Simulation summary

## Heusler TiRu2Ga (Fm-3m)
HSE06 results
remark: without LO-TO splitting
ω_max(Γ): 228 cm^-1

## Sn2LiI5 (C2, no. 5)
LDA results
remark: without LO-TO splitting
ω_max(Γ): 254 cm^-1

## ordered CdS0.25Se0.75 (R3m, no. 160), ε_biax = +2% in the (0001) plane, all other strains zero
HSE06 results
remark: without LO-TO splitting
ω_max(Γ): 263 cm^-1

## CrTaNb (Imma, no. 74)
r²SCAN results
remark: without LO-TO splitting
ω_max(Γ): 342 cm^-1

## ordered Cd0.25Hg0.25Zn0.5S (R3m, no. 160), -4.5% [11-20] uniaxial strain, lateral dimensions fixed
Stillinger-Weber (force field) results
remark: without LO-TO splitting
ω_max(Γ): 472 cm^-1

## Al2Ga2N3P (Cmm2, no. 35)
r²SCAN results
remark: without LO-TO splitting
ω_max(Γ): 612 cm^-1

## OsFrF6 (R-3m, no. 166), ε_biax = +2% in the (10-10) plane, all other strains zero
GGA-PBEsol results
remark: without LO-TO splitting
ω_max(Γ): 661 cm^-1

## GaCuNi2 (P4/mmm, no. 123), applied [110]–[001] shear of +4.5%
HSE06 results
remark: without LO-TO splitting
ω_max(Γ): 283 cm^-1

## LuSbS (I4/mmm, no. 139)
GGA-PBEsol results
remark: without LO-TO splitting
ω_max(Γ): 281 cm^-1

## Ga5InP5Sb (P3m1, no. 156), ε_biax = +2.4% in the (0001) plane, all other strains zero
GGA-PBEsol results
remark: without LO-TO splitting
ω_max(Γ): 355 cm^-1

## NbAs (I41md, no. 109)
BLYP results
remark: without LO-TO splitting
ω_max(Γ): 242 cm^-1
experimental value: highest zone-centre phonon 268.2 cm⁻¹ (non-centrosymmetric body-centred tetragonal (NbAs type), single crystal, 300 K, polarized micro-Raman)

## Hf2TiPt9 (P-3m1)
GGA-PBEsol results
remark: without LO-TO splitting
ω_max(Γ): 207 cm^-1

## CaS2 (I4/mcm)
PET-OMat-S (machine-learned potential) results
remark: without LO-TO splitting
ω_max(Γ): 472 cm^-1

## SnSO (P21212, no. 18)
LDA results
remark: without LO-TO splitting
ω_max(Γ): 547 cm^-1

## LiScS2 (R3m, no. 160)
GGA-PBEsol results
remark: without LO-TO splitting
ω_max(Γ): 455 cm^-1

## delafossite PdCoO2 (R-3m), +1.5% uniaxial strain along [0001], other dimensions held
r²SCAN results
remark: without LO-TO splitting
ω_max(Γ): 686 cm^-1
experimental value: unstrained PdCoO2 (delafossite, R-3m): highest zone-centre phonon 730 cm⁻¹ (single crystal)